Simulation summary

PBE gives Tb2BiO2 (I4/mmm) (+1.5% biaxial strain in the (100) plane) a c lattice constant of 13.86 angstrom, a ρ_calc of 8.664 g/cm³, a mean NN distance of 2.528 angstrom, a minimum first-shell distance around O of 2.250 angstrom, a maximum distance from O to its first-shell neighbors of 2.273 angstrom and a relative change in the (100) interplanar spacing of -1.063 %. In experiments on unstrained Tb2BiO2 (I4/mmm), c = 13.32 Å (powder). PBEsol gives Si2CGe (Cm) (+2.4% biaxial strain in the (010) plane) a c lattice constant of 6.139 angstrom, a ρ_calc of 3.852 g/cm³, a mean NN distance of 2.059 angstrom and a maximum distance from C to its first-shell neighbors of 2.166 angstrom. PBEsol predicts that MnCdSeTe (R3m) (NSP calculation) (remark: doubtful) has a c lattice constant of 21.08 angstrom. PBEsol predicts that Ta3AlC2 (P63/mmc) (+1.5% biaxial strain in the (10-10) plane) has a c lattice constant of 19.43 angstrom, a ρ_calc of 12.30 g/cm³, a mean NN distance of 2.299 angstrom, a minimum first-shell distance around Al of 2.887 angstrom, a maximum distance from Al to its first-shell neighbors of 3.122 angstrom and a relative change in the (101̄0) interplanar spacing of -0.776 %. Experiment gives unstrained Ta3AlC2 (MAX phase, P63/mmc) a = 3.09, c = 19.15 Å. Experiment gives unstrained Ta3AlC2 (P63/mmc) a density of 12.2 g/cm³ (theoretical density from lattice parameters).